DFT results

hexagonal KSnAs [No. 186] was studied in HSE06, where its calculated least direct gap equals 0.91 eV and its calculated band gap with spin-orbit coupling equals 0.86 eV. In experiments on it, the band gap is 0.65 eV (powder, diffuse reflectance).

Within a fit to the RPA's screening (on r²SCAN's bands), SrPbSe2 [P4/mmm] is found to have an inverse range of the screening of 1.16 Å⁻¹.

triclinic FeSe2 (iron diselenide) [No. 1] was studied in r2SCAN, where its energy of formation equals -0.2 eV per atom. As measured, FeSe2 (Pnnm) has a formation enthalpy of -108.7 kJ/mol (298 K).

Within r2SCAN, the (201) surface of Mg2SeS [P-4m2] is found to have a surface energy of 0.8 J/m².

tetragonal ZnZrN2 [No. 141] was studied in HSE06, where its calculated least direct gap equals 2.54 eV and its calculated band gap with spin-orbit coupling equals 1.78 eV.

Within r²SCAN+rVV10, tetragonal Zn2SnGeAs4 [No. 82] is found to have a density of 5.47 g/cm³, an energy above competing phases of 6 meV/atom and a cohesive energy of 3.12 eV/atom.

Within the study of adsorption in HSE06+D4 (starting from r²SCAN's structures), the (130) facet of orthorhombic Sr2PtAs2 [No. 36] (remark: at this coverage) is found to have an adsorption energy of H by HSE06+D4 of -0.25 eV and an adsorption energy of H less that of S by HSE06+D4 of 1.10 eV.

Within the study of a defect (r²SCAN, against HSE06's band edges), a substitutional W impurity at the Pt site (WPt) in cubic PtN2 (platinum pernitride) [No. 205] is found to have a defect's formation energy in mid-gap, under the growth that favours it of 2.85 eV.